First-principles data

formula & space group & case & theory & remark & result & measured \\
\hline
ZnInGaO4 & R3m & P on Ga's site, ordered model, charge +2, no free-carrier scattering, 1e20 defects/cm³ & HSE06 (partly with r2SCAN force constants) + T-matrix and Boltzmann transport & the same calculation in r2SCAN missed its lab check on dopants that give free carriers; the real, disordered material conducts heat much less well & mean phonon-defect scattering rate from the mass change alone (0.5 THz) 0.0016 ns⁻¹; mean phonon-defect scattering rate from the mass change alone (1 THz) 0.025 ns⁻¹; mean phonon-defect scattering rate from the mass change alone (1.5 THz) 0.12 ns⁻¹; mean phonon-defect scattering rate from the mass change alone (2 THz) 0.35 ns⁻¹; mean phonon-defect scattering rate from the mass change alone (3 THz) 0.54 ns⁻¹; mean phonon-defect scattering rate from the mass change alone (4 THz) 2.5 ns⁻¹ & - \\
intermediate in the aqueous cleavage of the Si-N bond of Si(NH2)2(OH)-NH2 (a cluster model of silicon nitride) by HF with H3O⁺ & - & 3 further explicit waters, etchant at 1 mol/L, its parts already together, associative path; at this point: adduct & ωB97M-V/SMD//B3LYP-D4 & - & Si-N Wiberg bond order (bond to the leaving group) 0.47; intrinsic atomic orbital charge on the central Si 1.85 e; intrinsic atomic orbital charge on the leaving N -0.77 e; Si-F Wiberg bond order (new bond) 0.58 & - \\
reaction 2 AlH3(N(CH3)3)(g) + MoO2F2(g) → Mo(s) + 2 AlF(g) + 4/3 N(CH3)3(g) + 2 CO(g) + 6 H2(g) + 1/3 N2(g) & - & - & RPBE//rev-vdW-DF2 & this method missed its lab check, putting depositions too far uphill & electronic reaction energy 4.28 eV; reaction free energy with each gas at 1 bar (200 °C) -2.11 eV; reaction free energy with each gas at 1 bar (300 °C) -3.25 eV; reaction free energy with each gas at 1 bar (400 °C) -4.40 eV & - \\
Ge–Si oxidation by Cl$_{2}$(aq) in SiGe modeled as the GeH$_{2}$(SiH$_{3}$)-SiH$_{3}$ cluster & - & one-step oxidation, [etchant] = 1 M, 3 extra explicit H2O & ωB97M-V/C-PCM//B3LYP-D4 & this method missed its lab check; ωB97M-V's barriers for Ge and SiGe are far above those from measured etch rates & Gibbs energy barrier at 25 °C (largest rise from the reactants or any minimum reached first) 112.1 kJ/mol; log10 of the Eyring rate per bond in s⁻¹ (25 °C, 1 mol/L of etchant) -6.8 & - \\
OH-terminated α-cristobalite SiO$_{2}$(101) with 4.9 single Si-OH groups per nm² & - & band of the rock of CH3 bonded to C (mixed with the antisymmetric N-C stretch of CH3 bonded to N; the highest in wavenumber of 4 such; one mode per cell) at the reacting site after the step O-H* + Mo(NtBu)2(NMe2)2 → O-Mo(NtBu)2(NMe2)* + HNMe2, supercell cross-section 1.6 nm² & r2SCAN+rVV10 & the product may have lower forms & share of the named motion in the band 33 % & - \\
the gas-phase dissociation CH2FBr → CH2F + Br & - & - & r2SCAN-D4//ωB97X-D3(BJ) & not checked against measurements & bond dissociation energy at 0 K 2.85 eV & - \\
Ta & Im-3m & - & r²SCAN & - & volume 18.1 Å³/atom & volume 18.01 Å³/atom (diffraction) \\
α-aluminum(III) oxide & R$\bar{3}$c, rhombohedral & germanium–vacancy defect pair (Ge$_{\mathrm{Al}}$–V$_{\mathrm{O}}$), charge 0, spin 1/2, about C1 symmetry, nucleus: Al with 5 O at 1.85 to 1.97 Å, 2.91 Å from the atom with the most spin & r2SCAN on HSE06 geometries & the isotropic part lacks core polarization & isotropic ²⁷Al hyperfine coupling a 326 MHz; axial ²⁷Al hyperfine coupling b (A∥ = a + 2b) 17.2 MHz & - \\
fluorine substituting for oxygen in amorphous indium gallium zinc oxide (In:Ga:Zn = 4:1:1) & - & in place of an O atom that had three In neighbors at 2.11, 2.11 and 2.11 Å, Fermi level at the bottom of the conduction band, with 1/2 F$_{2}$ and 1/2 O$_{2}$ as references & HSE06 & a learned potential made the glass; not checked against measurements; one site in one model; may include the glass's own relaxation & formation energy (charge +1) -1.15 eV & - \\
amorphous InGaZnO_x (In/Ga/Zn molar ratio 10/1/1) & - & In atom (neighbours O at 2.06, 2.10, 2.15, 2.23 and 2.33 Å; nearest metal In at 2.96 Å; 2.34 Å from the defect) at an O vacancy (charge +1; the missing O was bonded to 2 In and 1 Ga; nearest metals Ga at 2.0 Å, In at 2.3 Å, In at 2.7 Å, Zn at 3.6 Å and Ga at 3.8 Å) & HSE06 on r2SCAN geometries & a learned potential made the glass; this form is never the stable one in HSE06 & net s spin on the atom (in its PAW sphere) 0.017 electrons; net p spin on the atom (in its PAW sphere) 0.019 electrons; net d spin on the atom (in its PAW sphere) 0.006 electrons & - \\
pyridine adsorbed on β-Si3N4(0001) with 6.0 F and 6.0 NH per nm² & - & molecular adsorbate, areal density 0.67 nm⁻² & r2SCAN+rVV10 & - & shortest nonbonded distance from adsorbate H to surface F 2.29 Å & - \\
the reaction cyclo[CH2CH2CH2CH2CH2CH]* → cyclo[CH2CH2CH2CH2CHCH]* + H* on N/Ti-terminated TiN(100) & - & - & r2SCAN+rVV10//rev-vdW-DF2 & not checked against measurements & reaction energy (each species adsorbed separately) 0.69 eV & - \\
monoclinic hafnium(IV) oxide & P2$_{1}$/c, monoclinic & carbon-for-oxygen substitution, charge +1, spin 1/2, on the O site with 3 Hf at a mean 2.08 Å, about C1 symmetry, nucleus: Hf with 7 O at 2.05 to 2.24 Å, 3.03 Å from the atom with the most spin & DD-PBE0 on HSE06 geometries & the isotropic part lacks core polarization & isotropic ¹⁷⁷Hf hyperfine coupling a 8.66 MHz; axial ¹⁷⁷Hf hyperfine coupling b (A∥ = a + 2b) 0.92 MHz & - \\
otherwise H-covered Si(001)-2×1 with rebonded SB steps & - & reaction Si2H6(g) → SiH3* + SiH3* (dissociative adsorption) at the two atoms of the upper terrace's last dimer (bare Si and bare Si), 4.73 nm² cell & transition-state theory on RPBE//r2SCAN+rVV10 & r2SCAN+rVV10 missed its lab check on barriers & log10 of the rate of crossing the barrier in s⁻¹ (from the gas at 1 Torr, per free site, 400 °C) -3.6; log10 of the rate of crossing the barrier in s⁻¹ (from the gas at 1 Torr, per free site, 600 °C) -2.4; log10 of the rate of crossing the barrier in s⁻¹ (from the gas at 1 Torr, per free site, 800 °C) -1.6; log10 of the rate of crossing the barrier in s⁻¹ (from the gas at 1 Torr, per free site, 1000 °C) -1.0 & - \\
In–N bond cleavage in InCl$_{2}$(H$_{2}$O)-NH$_{2}$ (a cluster model of InN) by HCl in aqueous solution & - & 3 additional explicit water molecules, 1 M preassociated etchant, incoming ligand binds to the metal first & ωB97M-V/SMD//B3LYP-D4 & this method missed its lab check; includes the metal's uptake of water; the metal may hold too few waters & electronic energy of the reactant complex relative to the separated reactants -125.6 kJ/mol; electronic energy of the first transition state relative to the separated reactants (In-Cl forms) -97.6 kJ/mol; electronic energy of the intermediate relative to the separated reactants (with the bond whole and a new group other than water on the metal) -132.3 kJ/mol; electronic energy of the second transition state relative to the separated reactants (In-N breaks) -78.1 kJ/mol; electronic energy of the product complex relative to the separated reactants -111.1 kJ/mol & - \\
isolated Ru adatom on W(110) with 25% Pt in the top layer & - & - & PBEsol & not checked against measurements; the added element's arrangement is assumed & hopping diffusion barrier in the easiest direction 1.299 eV; barrier for exchange with a surface atom 1.038 eV & - \\
clean (0001) facet of Ru & - & Mo(C6H6)2 adsorbed, simulation cell cross-section 1.01 nm² & transition-state theory on rev-vdW-DF2//r2SCAN+rVV10 & this method missed its lab check on desorption; a structure isn't fully relaxed; crowded by its periodic images; the adsorbed molecule has a nearly broken bond & Arrhenius activation energy of molecular desorption (250 °C) 3.97 eV; log10 of the rate constant of molecular desorption in s⁻¹ (150 °C) -30.0; log10 of the rate constant of molecular desorption in s⁻¹ (250 °C) -20.9; log10 of the rate constant of molecular desorption in s⁻¹ (350 °C) -14.8; log10 of the rate constant of molecular desorption in s⁻¹ (450 °C) -10.4 & - \\
polar o-ZrO$_{2}$ with 3.12% of the cations replaced by Mg and 1.56% of the O sites left vacant as compensation & - & (001) layer biaxially strained by 0%, one Zr$_{31}$MgO$_{63}$ quasirandom cell, no configurational averaging & r²SCAN & not checked against measurements & lattice constant a 5.277 Å; lattice constant b 5.070 Å; lattice constant c 5.107 Å & - \\
clean monoclinic ZrO$_{2}$($\bar{1}$11) & - & ordered monolayer of the sulfonic acid C12H26O3S (R-SO3H → RSO3* + H*, R = dodecyl, H* on a surface anion), areal density 2.25 nm⁻², 1-molecule supercell & rev-vdW-DF2 & - & number of gauche bonds in the tails 0 per cell; mean number of bonds to the surface 2 per molecule; mean bond length from the molecule's O to the surface's Zr 2.25 Å & - \\
gaseous SiF4(NH3) & - & name: amminetetrafluorosilicon & binary-encounter-Bethe (BEB) theory on Hartree-Fock orbitals with an ωB97M-V threshold & not checked against measurements; its ionization threshold is unsure & total electron-impact ionization cross section at 200 eV 7.72 Å²; total electron-impact ionization cross section at 500 eV 5.09 Å²; total electron-impact ionization cross section at 1000 eV 3.24 Å² & - \\
SiHCH$_{3}$* dissociation to CH$_{3}$* + SiH* on Mo$_{3}$Si(110)-Si & - & - & optB88-vdW//rev-vdW-DF2 & the same calculation in rev-vdW-DF2 missed its lab check & activation barrier from the adsorbed reactant 1.14 eV & - \\
interstitial H near the interface of amorphous HfO2 on amorphous SiO2 & - & 0.7 Å into the amorphous SiO2 from interface 2, bonded to 1 O at charge +1, bonded to 1 Hf at charge -1 & HSE06 & one site in one model; a metastable level; the H stays a proton, with its electrons on the stack's own atoms; its depth differs with its charge; this method missed its lab check & transition level above valence band of amorphous HfO2 (+1/0) 5.25 eV; transition level below conduction band of amorphous HfO2 (+1/0) 0.30 eV; transition level above valence band of amorphous SiO2 (+1/0) 5.72 eV; transition level below conduction band of amorphous SiO2 (+1/0) 1.75 eV; transition level above valence band of amorphous HfO2 (0/-1) 2.33 eV; transition level below conduction band of amorphous HfO2 (0/-1) 3.23 eV & - \\
clean Si0.5Ge0.5(001)-2×1, strained to the lattice of Si (−2.0%) & - & reaction SiH2Cl2(g) → SiHCl2* + H* (dissociative adsorption) at the two atoms of one dimer (bare Si and bare Si), 2.36 nm² cell & transition-state theory on r2SCAN+rVV10 & this method missed its lab check on barriers; one random arrangement of the alloy & log10 of the rate of crossing the barrier in s⁻¹ (from the gas at 1 Torr, per free site, 400 °C) 2.3; log10 of the rate of crossing the barrier in s⁻¹ (from the gas at 1 Torr, per free site, 600 °C) 2.1; log10 of the rate of crossing the barrier in s⁻¹ (from the gas at 1 Torr, per free site, 800 °C) 2.0; log10 of the rate of crossing the barrier in s⁻¹ (from the gas at 1 Torr, per free site, 1000 °C) 2.0; log10 of the rate constant of crossing the barrier in s⁻¹ (from the adsorbed state, 400 °C) 9.9; log10 of the rate constant of crossing the barrier in s⁻¹ (from the adsorbed state, 600 °C) 10.3 & - \\
single Na interstitial in borosilicate glass containing four B per 15 Si atoms & - & for q = +1, averaged over cells with only the lowest-energy site of each counted & r²SCAN & the glass is a bond-switching model & Bader charge of Na 0.93 e; net spin moment 0 μB & - \\
wurtzite gallium mononitride & - & arsenic-for-gallium substitution, charge state 0, 1×10²⁰ defects per cm³ & HSE06 (partly with r2SCAN force constants) + T-matrix and Boltzmann transport & the same calculation in r2SCAN missed its lab check & mean phonon-defect scattering rate from the mass change alone (1 THz) 0.00024 ns⁻¹; mean phonon-defect scattering rate from the mass change alone (1.5 THz) 0.0013 ns⁻¹; mean phonon-defect scattering rate from the mass change alone (2 THz) 0.0044 ns⁻¹; mean phonon-defect scattering rate from the mass change alone (3 THz) 0.029 ns⁻¹; mean phonon-defect scattering rate from the mass change alone (4 THz) 0.17 ns⁻¹; mean phonon-defect scattering rate from the mass change alone (6 THz) 0.74 ns⁻¹ & - \\
amorphous In-Ga-Zn oxide (In:Ga:Zn = 1:2:1) & - & O atom (bonded to 3 Ga; 3.87 Å from the defect) at an O vacancy holding two H (charge +2; as one H on metal and a hydroxyl; the missing O was bonded to 1 Ga and 3 Zn; nearest metals Zn at 1.8 Å, Zn at 1.9 Å, Zn at 2.1 Å, Ga at 2.4 Å and In at 3.4 Å) & HSE06 on r2SCAN geometries & such values missed their lab check; a learned potential made the glass & quadrupole coupling C_Q of ¹⁷O 6.44 MHz & - \\
gaseous WCl5(C2H4)⁺ & - & cation of: pentachloro(ethylene)tungsten & ωB97M-V//ωB97X-D3(BJ) & - & ground-state spin multiplicity 1 & - \\
SiHF* → SiH* + F* on the Si/Ti-terminated C54-TiSi$_{2}$(131) surface (lattice parameters a < b < c) & - & - & r2SCAN+rVV10//rev-vdW-DF2 & not checked against measurements & reaction energy (each species adsorbed separately) -0.56 eV & - \\